Calculated properties

- triclinic Ge5Si3 (P1, triclinic): HSE06@PBE theoretical maximum bandgap in the neighbourhood of the Fermi energy 0.843 eV, theoretical E_LUMO − E_HOMO 0.843 eV
- WMoS4 (R3m): DFT-LDA theoretical maximum bandgap in the neighbourhood of the Fermi energy 0.735 eV, theoretical E_LUMO − E_HOMO 0.735 eV; vs observed: Mo0.5W0.5S2 (R3m): band gap = 2.2 eV (nanostructure, 1 layer, 295 K, scanning tunnelling spectroscopy)
- monoclinic HfO2: HSE06@PBE theoretical maximum bandgap in the neighbourhood of the Fermi energy 5.857 eV, theoretical E_LUMO − E_HOMO 5.857 eV; vs observed: band gap = 5.7 eV (monoclinic)
- orthorhombic Al3GaN4 (C222, orthorhombic), neutral vacancy on the Ga sublattice, biaxial ε∥ = -2.4% in (110) ({100} in cubic indices), 32 atoms/cell: DFT-LDA theoretical maximum bandgap in the neighbourhood of the Fermi energy 2.116 eV, theoretical E_LUMO − E_HOMO 0.251 eV; vs observed: Al0.75Ga0.25N (alloy, wurtzite, P63mc): band gap = 5.25 eV (film, 300 K, deep-UV photoluminescence)
- orthorhombic ZrHf3O8 (Pmm2, orthorhombic), neutral vacancy on the O sublattice (site 5 of 6), 24 atoms/cell: PW91 theoretical maximum bandgap in the neighbourhood of the Fermi energy 2.480 eV, theoretical E_LUMO − E_HOMO 0.989 eV
- cubic Na3OCl (Pm-3m, cubic): HSEsol theoretical maximum bandgap in the neighbourhood of the Fermi energy 3.570 eV, theoretical E_LUMO − E_HOMO 3.570 eV
- B1 AlN, Si on the Al site, 1/27 substitution: DFT (PBEsol) theoretical maximum bandgap in the neighbourhood of the Fermi energy 3.869 eV, theoretical E_LUMO − E_HOMO 0.000 eV; vs observed: undoped AlN (2H, P63mc): band gap = 6.2 eV (direct)
- monoclinic SnGe3Si2N8 (Pm, monoclinic), In on the Ge site (site 2 of 3), 1/6 substitution: DFT (PBEsol) theoretical maximum bandgap in the neighbourhood of the Fermi energy 1.846 eV, theoretical E_LUMO − E_HOMO 0.000 eV
- trigonal Al3Ga2InN6 (P3m1, trigonal), neutral Ga-on-Al antisite defect (site 1 of 3), 36 atoms/cell: DFT (PBE) theoretical maximum bandgap in the neighbourhood of the Fermi energy 1.290 eV, theoretical E_LUMO − E_HOMO 1.290 eV
- half-Heusler PdScSb (F-43m, cubic): LAK theoretical maximum bandgap in the neighbourhood of the Fermi energy 0.442 eV, theoretical E_LUMO − E_HOMO 0.442 eV; vs observed: band gap = 0.23 eV
- monoclinic K6Si2O7 (P21/c, monoclinic): HSE06+D3(BJ)-ATM theoretical maximum bandgap in the neighbourhood of the Fermi energy 5.254 eV, theoretical E_LUMO − E_HOMO 5.254 eV
- rhombohedral InAlN2 (R3m, rhombohedral), neutral Al interstitial, 28 atoms/cell: mBJ theoretical maximum bandgap in the neighbourhood of the Fermi energy 1.337 eV, theoretical E_LUMO − E_HOMO 0.000 eV; vs observed: Al0.5In0.5N (alloy, wurtzite, P63mc): optical gap = 2.56 eV (film, sputtered on sapphire, degenerate n-type 10^20-10^21 cm-3, Burstein-Moss shifted)
- Pd3P2S8 (P-3m1), Sn substituting for P, 1 in 4: PBE0 (remark: doubtful: the k-mesh, or the interpolation on it, may be too coarse) theoretical maximum bandgap in the neighbourhood of the Fermi energy 2.142 eV, net spin magnetisation per cell 0.000 μB, maximum local spin moment 0.000 μB; vs observed: Pd3P2S8 (P-3m1): optical gap = 2.0 eV (roughly, at 300 K, from a Tauc plot of transmittance, on an exfoliated single crystal)
- ScIn2AlN4 (Cmmm), neutral N vacancy (next to 1 Al, 4 In and 1 Sc), 32-atom cell: DFT (PBEsol) theoretical maximum bandgap in the neighbourhood of the Fermi energy 0.858 eV, theoretical E_LUMO − E_HOMO 0.000 eV
- monoclinic SiGe (Cm, monoclinic): HSE06 hybrid DFT theoretical maximum bandgap in the neighbourhood of the Fermi energy 1.105 eV, theoretical E_LUMO − E_HOMO 1.105 eV; vs observed: Si0.5Ge0.5 (alloy, amorphous): optical gap = 1.45 eV (film, hydrogenated a-Si,Ge:H, about 50 at.% Ge, glow discharge, Tauc plot)
- orthorhombic Sn4PbSeTe4 (Fmm2, orthorhombic): revPBE theoretical maximum bandgap in the neighbourhood of the Fermi energy 0.239 eV, theoretical E_LUMO − E_HOMO 0.239 eV